{"formula": "Ag5InSn2", "sg": "Pmm2", "case": "+0.8% (010) biaxial strain", "xc": "PBE", "volume [Å³/atom]": 20.8}
{"formula": "VSn2", "sg": "Fddd", "case": "-0.8% uniaxial strain along [010]", "xc": "PET-OMAD-S (machine-learned potential)", "volume [Å³/atom]": 19.5, "expt.": "unstrained VSn2 (Fddd): volume 20.24 Å³/atom (diffraction)"}
{"formula": "In2PSb", "sg": "R3m", "xc": "r²SCAN", "remark": "doubtful", "density of states within about 0.2 eV of the Fermi level [states/eV per atom]": 0.024}
{"formula": "TaVO5", "sg": "P2_1/m", "xc": "PET-OMat-S (machine-learned potential)", "volume [Å³/atom]": 13.3, "expt.": "TaVO5 (Pnma): volume 16.19 Å³/atom (diffraction)"}
{"formula": "ZB InP", "xc": "GW (G₀W₀@LDA)", "calculated band gap [eV]": 1.39, "expt.": "band gap 1.41 eV (zincblende, 0 K)"}
{"formula": "β-Si3N4", "case": "uniaxial strain ∥ [0001]: +2.4%", "xc": "PBE", "lattice constant a [Å]": 7.628, "lattice constant c [Å]": 2.996, "density [g/cm³]": 3.087, "mean distance to the nearest neighbour [Å]": 1.744, "shortest distance from Si to its first shell of neighbours [Å]": 1.742, "longest distance from Si to its first shell of neighbours [Å]": 1.766, "expt.": "unstrained Si3N4 (β, P63/m): a = 7.607, c = 2.911 Å, density 3200 kg/m³"}
{"formula": "SnPbTe2", "sg": "P4/nmm", "xc": "PBEsol", "calculated band gap [eV]": 0.22}
{"formula": "Cd3ZnTe2Se2", "sg": "Amm2", "case": "uniaxial strain ∥ [001]: -1.2%", "xc": "GLLB-SC", "calculated smallest direct gap [eV]": 1.108}
{"formula": "Cr2Ag5O6", "sg": "P-31m", "xc": "r²SCAN", "calculated gap between filled and empty bands at the mesh's k-points, which can be wider than the band gap (0 if under 0.1 eV) [eV]": 0.00}
{"formula": "MnNiAs2", "sg": "P-3m1", "xc": "SevenNet-l3i5 (machine-learned potential)", "remark": "not the ground state", "formation energy [eV/atom]": -0.27}
{"formula": "Ag5CoSi2O8", "sg": "C2", "xc": "PBE+U", "formation energy [eV/atom]": -1.50}
{"formula": "V2OSeI2", "sg": "P4mm", "xc": "SevenNet-0 (machine-learned potential)", "volume [Å³/atom]": 27.8}
{"formula": "T′-La2PdO4", "case": "at a pressure of 4 GPa", "xc": "r²SCAN", "volume [Å³/atom]": 14.4, "expt.": "La2PdO4 (I4/mmm) at ambient pressure: volume 14.82 Å³/atom (diffraction)"}
{"formula": "ordered In0.5Ga0.5As", "sg": "P3m1", "xc": "PBEsol", "volume [Å³/atom]": 25.4}
{"formula": "cubic KNbO3", "case": "+2% (001) biaxial strain", "xc": "PBE", "energy relative to the unstrained cell [meV/atom]": 13.08, "mean in-plane stress, positive in tension [GPa]": 7.638}
{"formula": "WCoCuAl", "sg": "P4mm", "xc": "r²SCAN", "volume [Å³/atom]": 12.7}